Simulation summary

## sillenite bismuth silicon oxide
revPBE+D3 results
average volume per atom: 16 Å3/atom
measured: volume 15.63 Å³/atom (diffraction)

## tetragonal thallium selenide iodide [P4/mnc, #128]
revPBE+D3 results
average volume per atom: 37 Å3/atom
measured: volume 37.04 Å³/atom (diffraction)

## NaBaP3O9 [P212121]
vdW-DF-cx results
average volume per atom: 14 Å3/atom
measured: volume 14.02 Å³/atom (diffraction)

## diaspore (aluminium oxide hydroxide)
vdW-DF-cx results
average volume per atom: 7 Å3/atom
measured: volume 7.38 Å³/atom (diffraction)

## orthorhombic trimagnesium diborate [Pnnm, #58]
PBE0 results
average volume per atom: 9 Å3/atom
measured: volume 9.29 Å³/atom (diffraction)

## tetradymite-type Sb2Te2Se [R-3m, #166]
DFT (LDA) results
average volume per atom: 29 Å3/atom
measured: volume 30.32 Å³/atom (302 K, diffraction)

## theta-copper dialuminide [I4/mcm, #140]
DFT-PBE results
average volume per atom: 15 Å3/atom
measured: volume 14.96 Å³/atom (diffraction)

## delta-AuSn
DFT-r2SCAN results
average volume per atom: 23 Å3/atom
measured: volume 22.35 Å³/atom (diffraction)